- NbCo2Al in #225, in the NbIr2Al lattice: DFT (r2SCAN) magnetic moment 0.50 μB/atom; vs experiment: unstrained NbCo2Al (Fm-3m): saturation moment per atom = 0.3375 μB
- K2NiPbO4 in #10: BEEF-vdW magnetic moment 0.25 μB/atom
- inverse Heusler Mn2CoSi in F-43m: DFT (r2SCAN) (remark: doubtful) magnetic moment 0.75 μB/atom
- Fe2Pt in #227, ferromagnetic alignment: hybrid DFT (HSE06) magnetic moment 2.07 μB/atom
- MgV2O4 in #141, at p = 5 GPa: DFT-PBEsol magnetic moment 0.00 μB/atom
- Mn2ZnC in R-3m: mBEEF magnetic moment 1.27 μB/atom
- Hf8NiCo3 in #123, +2.25% (001) biaxial strain: optPBE-vdW magnetic moment 0.11 μB/atom
- VSe in #194, +2% (0001) biaxial strain: hybrid DFT (HSE06) (remark: not the ground state) magnetic moment 1.50 μB/atom
- CrRhNi2 in #22, +2.4% equibiaxial strain in (001), other strain components zero: DFT-PBEsol (remark: doubtful: it relaxed to a cell whose proportions differ from the given one's by over 8%) magnetic moment 0.00 μB/atom
- MnSn2TaO8 in #44: HSE12 magnetic moment 0.33 μB/atom
- SrMoFeP2 in #119, ferromagnetic alignment: mBEEF magnetic moment 0.48 μB/atom
- Na2MnF6 in C2/m, on the lattice of Ag2MnF6: MGGAC magnetic moment 0.33 μB/atom
- Ag2Sb2MnSe6 in #12: DFT-PBEsol magnetic moment 0.31 μB/atom
- CrPt2Cu in #123: hybrid DFT (HSE06) magnetic moment 0.00 μB/atom
- CoCrF6 in #148: PBEsol+SOC magnetic moment 0.12 μB/atom
- CrVO4-type PVO4 in Cmcm, spins up-up-down-down: optPBE-vdW magnetic moment 0.00 μB/atom